Computed values

* CdHgZn2Se4 (P3m1), +4.5% shear strain between [11-20] and [1-100]: DD-PBE0 calculated lowest direct bandgap 0.863 eV
* WSTe (R3m), -1.5% biaxial strain in the (0001) plane, other dimensions held: HSE06+D3(BJ) calculated lowest direct bandgap 2.013 eV
* InGa₂BN₄ (R3m, no. 160): hybrid DFT (HSE06) volume per atom 11.0 Å³ per atom
* W₂Au₃Zn (P4/mmm, no. 123): DFT (LDA) volume per atom 15.4 Å³ per atom
* Ga₂SbBi (I4̄2d, no. 122): DFT (PBEsol) bulk modulus K 46 GPa
* Cd5SnS4Te2 (P3m1), on the lattice of Cd5ZnS4Te2: hybrid DFT (HSE06) calculated lowest direct bandgap 1.035 eV
* TaPt₂ (Immm, no. 71): PET-MAD-S 1.6 (machine-learned potential) volume per atom 15.8 Å³ per atom [observed: TaPt2 (Cmcm): volume = 15.90 Å³/atom (diffraction)]
* NiIn2 (P4/mmm): AM05 electronic density of states near the Fermi level (within about 0.2 eV) 0.504 states/eV per atom, average electron speed at the Fermi level 7.303 10⁵ m/s